We ran r2SCAN+U on kusachiite (CuBi<sub>2</sub>O<sub>4</sub>) and found that its highest Γ-point phonon frequency without LO–TO splitting is 586 cm-1, its strongest IR peak intensity normalized to the sum of all IR intensities is 43 %, its I<sub>IR</sub> of the most intense line is 2348 km/mol per formula unit, its summed intensity of all IR-active modes per unit volume is 52.17 km/mol per Å³ and its ν (strongest IR line) is 458 cm-1. Measurements on CuBi2O4 (P4/ncc) find a highest zone-centre phonon of 589 cm⁻¹ (film, 700 nm, 295 K, Raman).
When hexagonal TaMg<sub>2</sub>Cu<sub>3</sub>O<sub>6</sub> (P6<sub>3</sub>/mcm) is calculated with r2SCAN+U, the highest Γ-point phonon frequency without LO–TO splitting is 801 cm-1, the strongest IR peak intensity normalized to the sum of all IR intensities is 34 %, the I<sub>IR</sub> of the most intense line is 2783 km/mol per formula unit, the summed intensity of all IR-active modes per unit volume is 57.77 km/mol per Å³ and the ν (strongest IR line) is 625 cm-1.
When hexagonal Mg<sub>7</sub>Y (P-6m2) is calculated with DFT-r2SCAN, the highest Γ-point phonon frequency without LO–TO splitting is 253 cm-1, the lowest optic-mode frequency ω<sub>opt</sub>,min is 74 cm-1 and the ν(Y) for oscillation in unison with its own images is 133 cm-1.
When NaPd3Hg5 (P6/mmm) is calculated with DFT-r2SCAN, the highest Γ-point phonon frequency without LO–TO splitting is 215 cm-1 and the lowest optic-mode frequency ω<sub>opt</sub>,min is -12 cm-1.
We ran PBEsol+U on CsHoCoSe3 (Cmcm) and found that its highest Γ-point phonon frequency without LO–TO splitting is 249 cm-1, its ν (strongest IR line) is 130 cm-1, its strongest IR peak intensity normalized to the sum of all IR intensities is 29 %, its I<sub>IR</sub> of the most intense line is 284 km/mol per formula unit and its summed intensity of all IR-active modes per unit volume is 5.71 km/mol per Å³.
When orthorhombic Pd<sub>4</sub>BaSb<sub>4</sub> (Cmcm) is calculated with DFT-r2SCAN, the highest Γ-point phonon frequency without LO–TO splitting is 177 cm-1 and the lowest optic-mode frequency ω<sub>opt</sub>,min is -35 cm-1.
We ran r2SCAN+rVV10 on rhombohedral ZrSe<sub>2</sub>O<sub>6</sub> (R-3) and found that its highest Γ-point phonon frequency without LO–TO splitting is 934 cm-1, its position of the strongest Raman peak between 120 and 400 cm⁻¹ is 298 cm-1, its scattering efficiency S of the strongest band at Raman shifts from 120 to 400 cm⁻¹ is 228.3 10⁻⁹ per cm and steradian, its area of the dominant Raman band in the 120–400 cm⁻¹ window normalised to the whole-spectrum area is 18 % and its combined scattering efficiency of all Raman peaks from 120 to 400 cm⁻¹ (longitudinal optical phonons omitted) is 474.4 10⁻⁹ per cm and steradian.
We ran r2SCAN+rVV10 on BiInO3 (R3c) and found that its highest Γ-point phonon frequency without LO–TO splitting is 626 cm-1, its ν (strongest IR line) is 234 cm-1, its strongest IR peak intensity normalized to the sum of all IR intensities is 35 %, its I<sub>IR</sub> of the most intense line is 1668 km/mol per formula unit and its summed intensity of all IR-active modes per unit volume is 66.77 km/mol per Å³.
We ran DFT-r2SCAN on Th2FeB10 (Pbam) and found that its highest Γ-point phonon frequency without LO–TO splitting is 1170 cm-1, its lowest optic-mode frequency ω<sub>opt</sub>,min is 79 cm-1 and its RMS phonon frequency is 614 cm-1.
We ran r2SCAN+rVV10 on orthorhombic HgCs<sub>2</sub>Br<sub>3</sub>Cl (Pnma) (window: 120 400) and found that its highest Γ-point phonon frequency without LO–TO splitting is 246 cm-1.
We ran DFT-r2SCAN on anatase-type ZrO2 (I41/amd) and found that its highest Γ-point phonon frequency without LO–TO splitting is 618 cm-1, its position of the strongest Raman peak between 120 and 400 cm⁻¹ is 168 cm-1, its scattering efficiency S of the strongest band at Raman shifts from 120 to 400 cm⁻¹ is 258.7 10⁻⁹ per cm and steradian, its area of the dominant Raman band in the 120–400 cm⁻¹ window normalised to the whole-spectrum area is 28 % and its combined scattering efficiency of all Raman peaks from 120 to 400 cm⁻¹ (longitudinal optical phonons omitted) is 437.6 10⁻⁹ per cm and steradian. Experiment gives ZrO2 (monoclinic, P21/c) a highest zone-centre phonon of 753 cm⁻¹ (powder, Raman spectroscopy).
We ran DFT-r2SCAN on tetragonal Hf<sub>3</sub>SiO<sub>8</sub> (I-42m) and found that its highest Γ-point phonon frequency without LO–TO splitting is 856 cm-1, its position of the strongest Raman peak between 120 and 400 cm⁻¹ is 364 cm-1, its scattering efficiency S of the strongest band at Raman shifts from 120 to 400 cm⁻¹ is 58.1 10⁻⁹ per cm and steradian, its area of the dominant Raman band in the 120–400 cm⁻¹ window normalised to the whole-spectrum area is 22 % and its combined scattering efficiency of all Raman peaks from 120 to 400 cm⁻¹ (longitudinal optical phonons omitted) is 84.1 10⁻⁹ per cm and steradian.
We ran DFT-r2SCAN on zuktamrurite (FeP<sub>2</sub>) and found that its highest Γ-point phonon frequency without LO–TO splitting is 497 cm-1, its strongest IR peak intensity normalized to the sum of all IR intensities is 45 %, its I<sub>IR</sub> of the most intense line is 1527 km/mol per formula unit, its summed intensity of all IR-active modes per unit volume is 89.63 km/mol per Å³ and its ν (strongest IR line) is 319 cm-1.
When orthorhombic Al<sub>4</sub>NiLi<sub>2</sub> (Cmcm) is calculated with DFT-r2SCAN, the highest Γ-point phonon frequency without LO–TO splitting is 439 cm-1, the lowest optic-mode frequency ω<sub>opt</sub>,min is 92 cm-1 and the RMS phonon frequency is 274 cm-1.
When Y2GaPb5 (P4/mmm) is calculated with DFT-r2SCAN, the highest Γ-point phonon frequency without LO–TO splitting is 136 cm-1, the lowest optic-mode frequency ω<sub>opt</sub>,min is 37 cm-1 and the ν(Y) for oscillation in unison with its own images is 100 cm-1.
When rhombohedral SiO<sub>2</sub> (R-3c) is calculated with DFT-r2SCAN, the highest Γ-point phonon frequency without LO–TO splitting is 1190 cm-1, the fraction of the full-spectrum IR intensity in the strongest line between 770 and 1250 cm⁻¹ is 26 %, the IR intensity of the strongest mode between 770 and 1250 cm⁻¹ is 713 km/mol per formula unit, the volume-normalised total infrared band strength in the range 770–1250 cm⁻¹ is 64.01 km/mol per Å³ and the frequency of the strongest IR mode between 770 and 1250 cm⁻¹ is 1055 cm-1. Experimentally, SiO2 (P42/mnm) has a highest zone-centre phonon of 966.2 cm⁻¹ (Raman).
We ran DFT-r2SCAN on monoclinic Sn<sub>2</sub>PdRhLa (P2<sub>1</sub>/m) and found that its highest Γ-point phonon frequency without LO–TO splitting is 218 cm-1, its lowest optic-mode frequency ω<sub>opt</sub>,min is 43 cm-1 and its ν(La) for oscillation in unison with its own images is 85 cm-1.
We ran DFT-r2SCAN on cubic V<sub>2</sub>SnO<sub>7</sub> (Pa-3) and found that its highest Γ-point phonon frequency without LO–TO splitting is 1055 cm-1, its position of the strongest Raman peak between 700 and 1400 cm⁻¹ is 1023 cm-1, its scattering efficiency S of the strongest band at Raman shifts from 700 to 1400 cm⁻¹ is 173.8 10⁻⁹ per cm and steradian, its area of the dominant Raman band in the 700–1400 cm⁻¹ window normalised to the whole-spectrum area is 28 % and its combined scattering efficiency of all Raman peaks from 700 to 1400 cm⁻¹ (longitudinal optical phonons omitted) is 302.8 10⁻⁹ per cm and steradian.
When orthorhombic MoO<sub>3</sub> (Ama2) is calculated with DFT-r2SCAN, the highest Γ-point phonon frequency without LO–TO splitting is 1000 cm-1, the position of the strongest Raman peak between 120 and 400 cm⁻¹ is 200 cm-1, the scattering efficiency S of the strongest band at Raman shifts from 120 to 400 cm⁻¹ is 344.2 10⁻⁹ per cm and steradian, the area of the dominant Raman band in the 120–400 cm⁻¹ window normalised to the whole-spectrum area is 15 % and the combined scattering efficiency of all Raman peaks from 120 to 400 cm⁻¹ (longitudinal optical phonons omitted) is 874.5 10⁻⁹ per cm and steradian. In experiments on MoO3 (Pnma), the highest zone-centre phonon is 1000 cm⁻¹ (298 K, b_u Mo-O1 stretch, infrared spectroscopy).
When CuMgV2O7 (P2/c) is calculated with r2SCAN+U, the highest Γ-point phonon frequency without LO–TO splitting is 1003 cm-1, the strongest IR peak intensity normalized to the sum of all IR intensities is 25 %, the I<sub>IR</sub> of the most intense line is 2838 km/mol per formula unit, the summed intensity of all IR-active modes per unit volume is 83.85 km/mol per Å³ and the ν (strongest IR line) is 698 cm-1.
When cubic Rb2MoO4 (Fd-3m) is calculated with DFT-r2SCAN, the highest Γ-point phonon frequency without LO–TO splitting is 903 cm-1, the position of the strongest Raman peak between 120 and 400 cm⁻¹ is 310 cm-1, the scattering efficiency S of the strongest band at Raman shifts from 120 to 400 cm⁻¹ is 122.3 10⁻⁹ per cm and steradian, the area of the dominant Raman band in the 120–400 cm⁻¹ window normalised to the whole-spectrum area is 44 % and the combined scattering efficiency of all Raman peaks from 120 to 400 cm⁻¹ (longitudinal optical phonons omitted) is 132.6 10⁻⁹ per cm and steradian.
We ran DFT-r2SCAN on orthorhombic Mo<sub>3</sub>Al<sub>2</sub>O<sub>12</sub> and found that its highest Γ-point phonon frequency without LO–TO splitting is 1042 cm-1, its fraction of the full-spectrum IR intensity in the strongest line between 770 and 1250 cm⁻¹ is 14 %, its IR intensity of the strongest mode between 770 and 1250 cm⁻¹ is 2130 km/mol per formula unit, its volume-normalised total infrared band strength in the range 770–1250 cm⁻¹ is 35.01 km/mol per Å³ and its frequency of the strongest IR mode between 770 and 1250 cm⁻¹ is 890 cm-1.
When tetragonal Ga<sub>2</sub>Ni<sub>4</sub>Hf<sub>4</sub>SbAs (I-4) is calculated with DFT-r2SCAN, the highest Γ-point phonon frequency without LO–TO splitting is 258 cm-1.
We ran r2SCAN+U on orthorhombic PdCu<sub>3</sub>O<sub>4</sub> (Cmmm) and found that its highest Γ-point phonon frequency without LO–TO splitting is 651 cm-1.
When tetragonal Pd<sub>2</sub>Lu<sub>3</sub>La (P4/mmm) is calculated with DFT-r2SCAN, the highest Γ-point phonon frequency without LO–TO splitting is 133 cm-1, the lowest optic-mode frequency ω<sub>opt</sub>,min is 44 cm-1 and the ν(La) for oscillation in unison with its own images is 63 cm-1.
When orthorhombic Co<sub>5</sub>B<sub>16</sub> (Pmma) is calculated with DFT-r2SCAN, the highest Γ-point phonon frequency without LO–TO splitting is 1088 cm-1, the lowest optic-mode frequency ω<sub>opt</sub>,min is 78 cm-1 and the RMS phonon frequency is 590 cm-1.
When orthorhombic Ag<sub>8</sub>Ba (Imm2) is calculated with DFT-r2SCAN, the highest Γ-point phonon frequency without LO–TO splitting is 190 cm-1, the lowest optic-mode frequency ω<sub>opt</sub>,min is 21 cm-1 and the ν(Ba) for oscillation in unison with its own images is 56 cm-1.
When monoclinic Ca<sub>2</sub>BO<sub>3</sub>Cl (P2<sub>1</sub>/c) is calculated with DFT-r2SCAN, the highest Γ-point phonon frequency without LO–TO splitting is 1347 cm-1, the fraction of the full-spectrum IR intensity in the strongest line between 770 and 1250 cm⁻¹ is 26 %, the IR intensity of the strongest mode between 770 and 1250 cm⁻¹ is 1148 km/mol per formula unit, the volume-normalised total infrared band strength in the range 770–1250 cm⁻¹ is 11.06 km/mol per Å³ and the frequency of the strongest IR mode between 770 and 1250 cm⁻¹ is 1200 cm-1.
We ran DFT-r2SCAN on YPdGa6 (P4/mmm) and found that its highest Γ-point phonon frequency without LO–TO splitting is 274 cm-1, its lowest optic-mode frequency ω<sub>opt</sub>,min is 40 cm-1 and its ν(Y) for oscillation in unison with its own images is 76 cm-1.
When monoclinic ThAg<sub>2</sub>K<sub>2</sub>Se<sub>4</sub> (C2/m) is calculated with r2SCAN+rVV10, the highest Γ-point phonon frequency without LO–TO splitting is 179 cm-1, the ν (strongest Raman line) is 179 cm-1, the absolute Raman efficiency of the dominant line at wavenumbers greater than 50 cm⁻¹ is 343.9 10⁻⁹ per cm and steradian, the fraction of the total integrated Raman intensity in the strongest peak is 29 % and the combined scattering efficiency of all Raman peaks above 50 cm⁻¹ (longitudinal optical phonons omitted) is 1166.6 10⁻⁹ per cm and steradian.
We ran DFT-r2SCAN on hafnon (HfSiO<sub>4</sub>) and found that its highest Γ-point phonon frequency without LO–TO splitting is 1026 cm-1, its fraction of the full-spectrum IR intensity in the strongest line between 770 and 1250 cm⁻¹ is 43 %, its IR intensity of the strongest mode between 770 and 1250 cm⁻¹ is 2408 km/mol per formula unit, its volume-normalised total infrared band strength in the range 770–1250 cm⁻¹ is 52.83 km/mol per Å³ and its frequency of the strongest IR mode between 770 and 1250 cm⁻¹ is 877 cm-1. Measurements on HfSiO4 (I41/amd) find a highest zone-centre phonon of 1022 cm⁻¹ (powder, Raman spectroscopy).
When rhombohedral Ga<sub>3</sub>Mg<sub>14</sub>La<sub>2</sub> (R-3m) is calculated with DFT-r2SCAN, the highest Γ-point phonon frequency without LO–TO splitting is 312 cm-1, the lowest optic-mode frequency ω<sub>opt</sub>,min is 72 cm-1 and the ν(La) for oscillation in unison with its own images is 87 cm-1.